1. ordered Ga0.5Al0.5N (space group P-6m2): PBE0@PBE computed minimum vertical band gap 3.491 eV
2. WSSe (space group P-6m2), -2.4% biaxial strain in the (0001) plane, other dimensions held: PET-MAD-S 1.6+D3(BJ) (machine-learned potential) lowest optical-branch frequency at the BZ center (negative for an imaginary mode) 13.27 1/cm
3. Fe6PtNi (space group P4/mmm): PBEsol mean atomic volume 11.9 Å^3/atom
4. WMo2SnSe8 (space group P-6m2): GFN1-xTB (tight binding) (remark: doubtful: it relaxed to a cell whose proportions differ from the given one's by over 8%) N(E) within ~0.4 eV of EF 0.170 states/eV per atom
5. h-BN (space group P63/mmc): r2SCAN (remark: doubtful: it includes the strain energy of another functional's geometry) E_form -1.37 eV atom⁻¹ [experimental value: formation enthalpy -254 kJ/mol, or -1.32 eV/atom (hexagonal (graphite-like))]
6. TaNbP2 (space group Pc), +2% biaxial strain in the (001) plane: PET-OMat-S+D3(BJ) (machine-learned potential) (remark: without LO-TO splitting) highest optical phonon frequency at Γ 400 1/cm
7. sillimanite (Al2SiO5), +1% uniaxial strain along [001]: rigid-ion Morse (force field) energy difference ΔE with respect to the unstrained lattice 0.782 meV atom⁻¹, σ (uniaxial, tension positive) 2.515 GPa
8. WAl12 (space group Im-3): r2SCAN N(E) within ~0.4 eV of EF 0.302 states/eV per atom
9. ScIn2GaO6 (space group R3): PBEsol me* 0.27 mₑ
10. AlGa2P3 (space group I-4m2): PBEsol E_form -0.46 eV atom⁻¹
11. HfTa4W2C7 (space group R3m): PBEsol mean atomic volume 10.9 Å^3/atom
12. FeS (space group P63/mmc): PBEsol N(E) within ~0.2 eV of EF 1.056 states/eV per atom, mean Fermi velocity ⟨vF⟩ 2.647 10⁵ m/s
13. antiperovskite Ca3SnO (space group Pm-3m): r2SCAN crystallographic density Dx 3.787 g cm⁻³, mean nearest-neighbor separation 2.608 Å, lattice parameter along the a axis 4.817 Å, mean Sn-site bond distance (CN = 12) 3.406 Å [experimental value: a = 4.83 Å (cubic antiperovskite)]
14. FeCoNi (space group I4mm): EAM (force field) C44 109.5 GPa, νH 0.338, polycrystalline longitudinal sound velocity 5.186 km s⁻¹, speed of sound (shear waves, polycrystal) 2.566 km s⁻¹, Debye temperature from elastic wave velocities 383.3 K [experimental value: FeCoNi (alloy, Fm-3m): Poisson's ratio 0.34 (isotropic average from single-crystal sound velocities)]
15. SnH (space group P42/mmc): rev-vdW-DF2 mean atomic volume 18.1 Å^3/atom
16. rubidium tantalate (space group Amm2): r2SCAN (remark: doubtful: the cell is unstable against strain in DFT) K0 133 GPa
17. Sr2HfPbO6 (space group C2/m): optB88-vdW harmonic mean of the directional hole effective masses 2.404 mₑ
18. Ru7Co (space group Amm2): GFN1-xTB (tight binding) lowest optical-branch frequency at the BZ center (negative for an imaginary mode) 99.26 1/cm
19. Sn3Si2GeO12 (space group P2), at 2.5 GPa: PBE lattice parameter along the a axis 5.848 Å, cell parameter along the b axis 5.149 Å, lattice constant c 8.372 Å, crystallographic density Dx 4.491 g cm⁻³, mean nearest-neighbor separation 1.749 Å, shortest bond length from Ge to its first coordination sphere 1.763 Å
20. Nb3Sb (space group Pm-3n): AM05 (remark: doubtful) N(E) within ~0.2 eV of EF 0.458 states/eV per atom
21. ordered Ta0.4Nb0.6N (space group Immm): PBE (remark: doubtful: it includes the strain energy of another functional's geometry) E_form -0.96 eV atom⁻¹
22. Bi3ScO6 (space group P3m1): r2SCAN (remark: doubtful) harmonic mean of the directional hole effective masses 0.679 mₑ
23. ordered Si0.5Ge2.5N4 (space group Pm): HSEsol computed energy band gap 4.06 eV
24. GeInSbTe4, sheet, on the lattice of GeBiSbTe4: LDA me* 0.24 mₑ
25. AlB2N3 (space group P63/mmc), at 6 GPa: PBEsol+D3(BJ) harmonic mean of the directional hole effective masses 2.567 mₑ
26. PbSi3C2Ge2 (space group Cmm2), -3% uniaxial strain along [001]: revPBE computed energy band gap 0.00 eV
27. ordered SbP0.5As1.5Ga (space group R3m): PBEsol N(E) within ~0.2 eV of EF 0.291 states/eV per atom
28. ordered Hf0.6Ti0.4N (space group R-3m), -1% uniaxial strain along [11-20]: MACE-MPA-0 (machine-learned potential) energy difference ΔE with respect to the unstrained lattice 1.169 meV atom⁻¹, σ (uniaxial, tension positive) -3.451 GPa
29. ordered Zn0.75Cd0.25Br2, sheet, on the lattice of Zn3CoBr8: r2SCAN mean nearest-neighbor separation 2.631 Å, out-of-plane distance between the outermost atoms 3.078 Å, mean Cd-site bond distance (CN = 6) 2.733 Å
30. Sn2Si2Ge3C (space group Cm): PBE N(E) within ~0.2 eV of EF 0.184 states/eV per atom
31. ordered PbS0.25Se0.5Te0.25 (space group Pm): PBE E_form -0.43 eV atom⁻¹
32. fluorite-type germanium dioxide: RPBE (remark: doubtful: it includes the strain energy of another functional's geometry) total energy with respect to the Pccn structure 727.8 meV atom⁻¹